Calculated properties

Calculations on BaZr₄O₉ (space group Pmmn) with GW (G₀W₀@PBE) yield a calculated band gap of 5.67 eV.
With DFT (r2SCAN), we obtain for BaSrAgBi (space group F-43m) a calculated band gap of 0.24 eV.
Calculations on InNbS₃ (space group P2₁/m) (biaxially strained by +1% in the (100) plane, cell otherwise fixed) with r²SCAN-L yield a calculated band gap of 0.00 eV.
Calculations on PbHgSeTe (space group P4mm) (at the lattice parameters of PbSnSeTe) with hybrid DFT (HSE06) yield a calculated band gap of 0.00 eV.
Calculations on C14 PuOs₂ (shear strain of +2.25% between the [11̄00] and [112̄0] directions) with DFT (r2SCAN) yield a calculated band gap of 0.00 eV.
With GW (G₀W₀@HSE06), we obtain for TlGaF₆ (space group R3̄) (biaxial ε_∥ = +1.5%, (0001) plane) a calculated band gap of 6.83 eV.
Calculations on WNi₄Al₃ (space group I4/mmm) (uniaxial [001] strain of +1%) with hybrid DFT (HSE06) yield a calculated band gap of 0.00 eV.
Calculations on CoB₂O₄ (space group C2/c) (ferromagnetic alignment) with hybrid DFT (HSE06) yield a calculated band gap of 3.21 eV.
With hybrid DFT (HSE06), we obtain for Pb2SiO4 (space group Pnma) (at 7.5 GPa) a calculated band gap of 4.11 eV.
With revTPSS, we obtain for Ir₃NiCu₂ (space group P4mm) a calculated band gap of 0.00 eV.
With WC, we obtain for Au₂SiSe₃ (space group Cmc2₁) a calculated band gap of 1.12 eV.
Calculations on tetragonal Zn₃P₂ with hybrid DFT (HSE06) yield a calculated band gap of 1.20 eV. Experiment gives Zn3P2 (P42/nmc) a band gap of 1.5 eV.
With hybrid DFT (HSE06), we obtain for RuPN (space group Pmn21) (Pmn21 order) a calculated band gap of 0.53 eV.
With hybrid DFT (HSE06), we obtain for AgAuN₂O₆ (space group P2) a calculated band gap of 2.52 eV.
Calculations on ordered SnPbSe₀.₂₅S₀.₂₅Te₁.₅ (space group P1̄) with DFT (r2SCAN) yield a calculated band gap of 0.44 eV.
With GW (G₀W₀@r²SCAN), we obtain for Se2I (space group C2/m) a calculated band gap of 0.89 eV.
With hybrid DFT (HSE06), we obtain for In₂Ga₂Al₃As₇ (space group R3m) (at the lattice parameters of In₂Ga₂Al₃P₇) a calculated band gap of 1.29 eV.
Calculations on ordered CdGeP₀.₅As₁.₅ (space group C2) (at the lattice parameters of Hg₂Ge₂PAs₃) with M06 yield a calculated band gap of 1.16 eV.
Calculations on CsAu (space group Pm3̄m) (under 2 GPa) with GW (G₀W₀@PBE) yield a calculated band gap of 1.63 eV. In the lab, CsAu (Pm-3m) at ambient pressure shows an optical gap of 2.6 eV (optical absorption).
Calculations on Pt₈Zr (space group I4/mmm) with HISS yield a calculated band gap of 0.00 eV.
With DFT (r2SCAN), we obtain for ordered Mg₀.₄Cd₀.₆S₀.₈Se₀.₂ (space group I4̄m2) a calculated band gap of 2.16 eV.
Calculations on Hf6Co4Cu5Au (space group Amm2) (-2.4% uniaxial strain along [001], other dimensions held) with hybrid DFT (HSE06) yield a calculated band gap of 0.00 eV.
Calculations on 1T-PtSe2 (space group P-3m1) (+1.8% shear strain between [1-100] and [11-20]) with r²SCAN+rVV10 yield a calculated band gap of 0.00 eV. As measured, PtSe2 (1T, P-3m1) has a band gap of 0.62 eV (film, bilayer, scanning tunneling spectroscopy).
Calculations on CdZn₅Te₆ (space group P3m1) with DFT-PBEsol yield a calculated band gap of 0.91 eV.